DFT results

compound	space group	case	method	remark	result	lab value
TiMoC	P31m	-	r²SCAN	-	density of states within about 0.2 eV of the Fermi level 0.541 states/eV per atom	-
NbNiSi	F-43m	-2.25% biaxial strain in the (111) plane, other dimensions held	PBEsol	-	density of states within about 0.2 eV of the Fermi level 0.886 states/eV per atom; mean Fermi velocity 3.252 10⁵ m/s; energy relative to the unstrained cell 21.72 meV/atom; mean in-plane stress, positive in tension -10.90 GPa	-
TaNb2Si6	C222	-	r²SCAN+rVV10	-	density of states within about 0.2 eV of the Fermi level 0.355 states/eV per atom	-
ScCN	C2/m	on the lattice of ThCN	PBEsol	-	density of states within about 0.2 eV of the Fermi level 0.856 states/eV per atom	-
Ti₂TaVSi₄	Pmmm	-	r²SCAN	-	density of states within about 0.2 eV of the Fermi level 0.486 states/eV per atom	-
La3Sc	Imm2	+2.4% uniaxial strain along [010], other dimensions held	PBEsol	doubtful: the average over energy may be far from the value at the Fermi level itself, and can even change the other way	density of states within about 0.2 eV of the Fermi level 1.722 states/eV per atom	-
FeIrNi₂	Pmm2	+0.5% uniaxial strain along [010]	PBE	-	density of states within about 0.2 eV of the Fermi level 1.188 states/eV per atom; spin polarisation near the Fermi level -2.46 %; largest spin moment on one atom 2.861 μB; energy relative to the unstrained cell 0.189 meV/atom; uniaxial stress, positive in tension 0.939 GPa	-
Cu₂NF	P-4m2	at 10 GPa	WC	-	density of states within about 0.2 eV of the Fermi level 0.305 states/eV per atom; mean Fermi velocity 3.645 10⁵ m/s	-
Sc₃FeC₄	Immm	-	PBEsol	-	density of states within about 0.2 eV of the Fermi level 0.372 states/eV per atom; spin polarisation near the Fermi level -5.36 %; largest spin moment on one atom 0.646 μB	-
PdPb₂	I4/mcm	+1% biaxial strain in the (001) plane, other dimensions held	r²SCAN	-	density of states within about 0.2 eV of the Fermi level 0.489 states/eV per atom; energy relative to the unstrained cell 2.291 meV/atom; mean in-plane stress, positive in tension 1.565 GPa	-
ordered Ta₀.₅Nb₀.₅MoSe₄	-	freestanding sheet, -0.75% uniaxial strain in its plane, at right angles to a shortest lattice vector	PBE	-	density of states within about 0.2 eV of the Fermi level 0.608 states/eV per atom; energy relative to the unstrained cell 0.545 meV/atom; uniaxial stress, positive in tension -0.662 N/m	-
SiSeI₂	C2/m	-	PBE	-	density of states within about 0.2 eV of the Fermi level 0.438 states/eV per atom	-
InAlTe3	P63/mmc	at 6 GPa	PBE	doubtful	density of states within about 0.2 eV of the Fermi level 0.129 states/eV per atom	-
L10 TiGa	-	-	r²SCAN	-	density of states within about 0.2 eV of the Fermi level 0.615 states/eV per atom; mean Fermi velocity 4.714 10⁵ m/s	-
Ti₄B₃C	Pm	+2.4% biaxial strain in the (001) plane	optB88-vdW	-	density of states within about 0.2 eV of the Fermi level 0.498 states/eV per atom	-
ZrMoSi	P-62m	at 3 GPa	PBE	-	density of states within about 0.2 eV of the Fermi level 1.012 states/eV per atom	-
MnCoNi	P3m1	+3% biaxial strain in the (0001) plane	PBEsol	-	density of states within about 0.2 eV of the Fermi level 1.503 states/eV per atom; mean Fermi velocity 2.554 10⁵ m/s; spin polarisation near the Fermi level 4.32 %; largest spin moment on one atom 0.945 μB; mean in-plane stress, positive in tension 14.83 GPa	-
Ti	Im-3m	-	LDA (VWN)+SOC	-	density of states within about 0.2 eV of the Fermi level 2.171 states/eV per atom; mean Fermi velocity 3.125 10⁵ m/s	-
Hf₂CN	R-3m	-	LDA+SOC	-	density of states within about 0.2 eV of the Fermi level 0.230 states/eV per atom; mean Fermi velocity 8.839 10⁵ m/s	-
ScVCd	I4mm	-	AM05	-	density of states within about 0.2 eV of the Fermi level 0.771 states/eV per atom; mean Fermi velocity 2.517 10⁵ m/s	-
Nb2Se5	I4/mmm	-	PBEsol	-	density of states within about 0.2 eV of the Fermi level 0.532 states/eV per atom	-
NbAl₂	I4/mmm	at 6 GPa	PW91	-	density of states within about 0.2 eV of the Fermi level 0.678 states/eV per atom; mean Fermi velocity 4.674 10⁵ m/s	-
CuSnO₃	R-3	-	TPSS	not the ground state	density of states within about 0.2 eV of the Fermi level 0.860 states/eV per atom; largest spin moment on one atom 0.613 μB	-
RuCo	Pm	+1.5% biaxial strain in the (001) plane	PBEsol	-	density of states within about 0.2 eV of the Fermi level 1.386 states/eV per atom; spin polarisation near the Fermi level -10.60 %; largest spin moment on one atom 1.515 μB; energy relative to the unstrained cell 10.32 meV/atom; mean in-plane stress, positive in tension 8.807 GPa	-
ordered RuCl₁.₅Br₁.₅	Amm2	+3% uniaxial strain along [100], other dimensions held	vdW-DF-C09	-	density of states within about 0.2 eV of the Fermi level 0.762 states/eV per atom; energy relative to the unstrained cell 7.131 meV/atom; uniaxial stress, positive in tension 2.899 GPa	-
NbN	Fm-3m	on the lattice of ZrN	PBEsol	-	density of states within about 0.2 eV of the Fermi level 0.534 states/eV per atom; mean Fermi velocity 7.556 10⁵ m/s; shear modulus (Hill average) 98.48 GPa; Young's modulus (Hill average) 252.2 GPa; elastic constant C11 396.9 GPa; elastic constant C12 88.55 GPa	unstrained NbN (Fm-3m): shear modulus = 165 GPa (Voigt average of elastic constants measured by neutron scattering), C11 = 608 GPa (295 K, neutron scattering), C12 = 134 GPa (295 K, neutron scattering); unstrained NbN (cubic, Fm-3m): Young's modulus = 360 GPa (298 K)
fcc Ag	-	at 6 GPa	PBEsol	-	density of states within about 0.2 eV of the Fermi level 0.255 states/eV per atom; mean Fermi velocity 14.43 10⁵ m/s; melting point 1546 K	Ag (Fm-3m) at ambient pressure: melting point = 1234 K
Sc₂BiNiO₆	R3	-	PBE	-	density of states within about 0.2 eV of the Fermi level 0.397 states/eV per atom; spin polarisation near the Fermi level 99.22 %; largest spin moment on one atom 0.908 μB	-
Ag₂NiSn	Pm	+2.25% biaxial strain in the (001) plane, other dimensions held	r²SCAN	-	density of states within about 0.2 eV of the Fermi level 0.428 states/eV per atom; energy relative to the unstrained cell 11.03 meV/atom; mean in-plane stress, positive in tension 4.318 GPa	-
Mg₂Co₃Ni₃C₂	P-4m2	-	r²SCAN	-	density of states within about 0.2 eV of the Fermi level 0.553 states/eV per atom	-
TiW	Pm-3m	-	revPBE	-	density of states within about 0.2 eV of the Fermi level 1.688 states/eV per atom; mean Fermi velocity 4.405 10⁵ m/s	-
TiW2N3	I4/mmm	-	PBEsol	-	density of states within about 0.2 eV of the Fermi level 0.534 states/eV per atom	-